Calculated properties

When a (10-10) film of Cu7Zn2 (about 12 Å thick, with Ni for the outermost Cu) is calculated with HISS, the computed electronic band gap is 0.00 eV.

When Cu2BiSbS2F4 [Amm2] is calculated with DFT-HSE06, the computed electronic band gap is 3.16 eV.

We ran GW (G0W0 from r2SCAN) on the (100) K2SnBr4 surface [C2/m] (12.4 Å thick) and found that its computed electronic band gap is 5.13 eV.

We ran mBJ on KSeO4 [P-1] and found that its computed electronic band gap is 6.02 eV.

We ran HSE12s on Fe10CoPd [C2/m] and found that its computed electronic band gap is 0.00 eV.

We ran DFT-PBEsol on the (100) TiCu2 surface [Cmcm] (15.7 Å thick) and found that its computed electronic band gap is 0.00 eV.

When Sr2Ca2Sn3PbTe8 [C2/m] is calculated with DFT-HSE06, the computed electronic band gap is 1.66 eV.

When the (111) vacancy-ordered double perovskite Cs2ZrCl6 surface (12.0 Å thick) is calculated with DFT-HSE06, the computed electronic band gap is 5.18 eV. In experiments on Cs2ZrCl6 (Fm-3m), the optical gap is 4.77 eV (nanostructure, UV-visible absorption onset).

When Co3Pd [I4/mmm] is calculated with TM, the computed electronic band gap is 0.00 eV.

We ran BEEF-vdW on the (101) Ca2LaZn3 surface [P4/mmm] (10.3 Å thick) and found that its computed electronic band gap is 0.00 eV.

When the (100) surface of WCoPt2 [I4/mmm] (7.5 Å film) is calculated with DFT-HSE06, the computed electronic band gap is 0.00 eV.

When MgYAuAg [F-43m] is calculated with DFT-HSE06, the computed electronic band gap is 0.00 eV.

We ran DFT-HSE06 on the (11-20) surface of BaBi2O6 [P-31m] (5.6 Å film) and found that its computed electronic band gap is 2.90 eV. Experimentally, bulk BaBi2O6 (PbSb2O6 type, P-31m) has a band gap of 1.93 eV.

When the (10-11) Pd2AuSn4 surface [R-3m] (3.7 Å thick) is calculated with optB88-vdW, the computed electronic band gap is 0.00 eV.

We ran DFT-PBEsol on BeAg2GeTe4 [Fmm2] and found that its computed electronic band gap is 0.00 eV.

We ran DFT-HSE06 on the (001) AuO surface [C2/c] (10.2 Å thick) and found that its computed electronic band gap is 0.00 eV.

When the (110) L10 VPt surface (5.7 Å thick) is calculated with LDA (VWN), the computed electronic band gap is 0.00 eV.

We ran DFT-HSE06 on the (010) Hf3PTe3 surface [P2_1/m] (3.8 Å thick) (remark: doubtful) and found that its computed electronic band gap is 0.20 eV.

When Mg6La2Ge3 [P-62m] is calculated with DFT-r2SCAN, the computed electronic band gap is 0.00 eV.

When the (11-20) LuCuO2 surface [R-3m] (6.8 Å thick) is calculated with DFT-HSE06, the computed electronic band gap is 3.27 eV.

When the (100) ZrPd2Au surface [I4/mmm] (4.0 Å thick) is calculated with PBEsol+DMFT, the computed electronic band gap is 0.00 eV.

When a (001)-oriented slab of CaZnSn (~8 Å thick, indexed on the ordered crystal's axes, outermost Ca replaced by Cd) is calculated with DFT-HSE06, the computed electronic band gap is 0.00 eV.

When the (100) Hf2IrSi2 surface [P4/mbm] (6.2 Å thick) is calculated with DFT-HSE06, the computed electronic band gap is 0.00 eV.

When Nb2Co2GaAs [I-42d] is calculated with DFT-HSE06, the computed electronic band gap is 1.13 eV.